Calculated properties

1. (010) orthorhombic InGaN$_2$ surface (Pmc2$_1$), t$_{film}$ = 11.8 Å: DFT (PBE) calculated band gap 0.47 eV; vs observed: In0.5Ga0.5N (alloy, wurtzite, P63mc): band gap 1.75 eV (film, 295 K, optical absorption)
2. orthorhombic CdCl$_2$ (Pnnm): hybrid DFT (HSE06) calculated band gap 3.75 eV; vs observed: CdCl2 (R-3m): band gap 6.4 eV (single crystal, near-normal-incidence reflectance)
3. BiSb3Se2Te4 (Cm), sheet, 1 layer: PBE+D3(BJ) calculated band gap 0.70 eV
4. rock-salt ScS (Fm-3m), (110) surface, 7.3 Å film: r²SCAN+rVV10 calculated band gap 0.00 eV; vs observed: bulk ScS (Fm-3m): band gap 0 eV (metallic, no gap)
5. CdH2 (Fm-3m), (111) surface, 14.6 Å film: DFT (PBEsol) calculated band gap 0.00 eV
6. (110) cubic MnTe surface (Fm-3m), t$_{film}$ = 3.9 Å: DFT (PBEsol) (remark: not the ground state) calculated band gap 0.00 eV; vs observed: bulk MnTe (hexagonal, P63/mmc): optical gap 1.35 eV (80 K, optical absorption)
7. triclinic NbSeSBr2 (P-1, triclinic), 2D form, 2L: HSE06@PBE calculated band gap 2.13 eV
8. (001) β-TaNO surface, t$_{film}$ = 7.7 Å: PBE0@PBE calculated band gap 3.86 eV; vs observed: bulk TaNO (P21/c): band gap 2.5 eV
9. (101) tetragonal CdIn$_2$Se$_4$ surface (I-42m), t$_{film}$ = 15.9 Å: HSE06@PBE calculated band gap 1.60 eV; vs observed: bulk CdIn2Se4 (phase not stated): band gap 1.55 eV (298 K)
10. (11-20) rhombohedral MgZn$_3$O$_4$ surface (R3m), t$_{film}$ = 6.5 Å: HSEsol calculated band gap 3.27 eV; vs observed: MgZn3O4 (alloy, P63mc): band gap 3.83 eV (film, optical absorption)
11. (001) orthorhombic InCl surface (Cmcm), t$_{film}$ = 6.7 Å: HSE06@PBE calculated band gap 2.70 eV
12. HfSiO4 (P63mc): hybrid DFT (HSE06) calculated band gap 6.30 eV; vs observed: HfSiO4 (amorphous): band gap 6.0 eV
13. (10-10) AlN surface, t$_{film}$ = 8.1 Å: DFT (PBE) calculated band gap 2.58 eV; vs observed: bulk AlN (wurtzite, P63mc): band gap 6.2 eV (300 K, direct)
14. diamond cubic Si (Fd-3m), (110) surface, 9.7 Å film, hydrogen-capped: hybrid DFT (HSE06) calculated band gap 1.75 eV; vs observed: bulk Si (diamond cubic, Fd-3m): band gap 1.1 eV
15. GaAlN2 (R-3m): PBE0 calculated band gap 4.50 eV
16. rhombohedral Hf$_2$Zr$_2$CN$_3$ (R3m): DFT (r2SCAN) calculated band gap 0.00 eV
17. monoclinic LuZrPtAu$_3$ (Cm): DFT (r2SCAN) calculated band gap 0.00 eV
18. (11-20) trigonal SiGe surface (P-3m1), 4.0 Å layer with hydrogen surface passivation: DFT (PBEsol) calculated band gap 2.58 eV; vs observed: Si0.5Ge0.5 (alloy, amorphous): optical gap 1.43 eV (film, hydrogenated a-Si,Ge:H, about 50 at.% Ge, magnetron sputtered, Tauc plot)
19. (11-20) rhombohedral KO$_3$Br surface (R3m), t$_{film}$ = 15.1 Å: DFT (PBEsol) calculated band gap 4.01 eV
20. InGaSe$_2$, two-dimensional crystal: DFT (PBEsol) calculated band gap 1.74 eV
21. (010) orthorhombic HfPdSi surface (Pnma), t$_{film}$ = 9.7 Å: DFT (PBEsol) calculated band gap 0.00 eV
22. (001) orthorhombic TaGe$_2$ surface (Fddd), t$_{film}$ = 4.4 Å: DFT (PBE) calculated band gap 0.00 eV; vs observed: bulk TaGe2 (C40, P6222): band gap 0 eV (a metal, no gap)
23. LiAl$_3$, slab model of the (100) surface, t ≈ 10 Å, outermost Al atoms replaced with Pb: DFT (PBE) calculated band gap 0.00 eV
24. (0001) hexagonal VSi$_2$ surface, t$_{film}$ = 10.6 Å: DFT (PBE) calculated band gap 0.00 eV; vs observed: bulk VSi2 (P6222): band gap 0 eV (a metal, no gap)